Simulation summary

compound; symmetry; case; experiment; theory; mean atomic volume [Å^3/atom]
chalcostibite CuSbS2; Pnma; +3% uniaxial strain along [100]; unstrained CuSbS2 (Pnma): volume 20.69 Å³/atom (diffraction); PET-MAD-S 1.6 (machine-learned potential); 21.4
triclinic Ba₄Y₃BiO₁₀; P1; -; -; GGA-PBEsol; 20.0